We ran DFT-r2SCAN on strontium hafnium telluride (Sr2HfTe4) (space group Pbam, orthorhombic) and found that its harmonic average of the effective mass of holes over crystal directions is 0.395 m_e. When SnSiS2Se2 (space group P1, triclinic) is calculated with r2SCAN+D3(BJ), the mean atomic volume is 22.2 A^3/atom. In the lab, BiI (C2/m) shows a band gap of 0.17 eV (roughly, a direct gap, at 80 K, by angle-resolved photoemission, on a single crystal). When α-bismuth(I) iodide is calculated with HSE06+D3(BJ), the calculated width of the largest electronic gap close to E_F is 1.149 eV and the calculated energy gap between occupied and unoccupied states is 1.149 eV. When a neutral native Cl interstitial in Ti2Cl3Br3 (space group P-62m, hexagonal) (supercell of 24 atoms) is calculated with rev-vdW-DF2, the electronic DOS in a window of about ±0.4 eV centered on the Fermi energy is 0.567 states/eV per atom.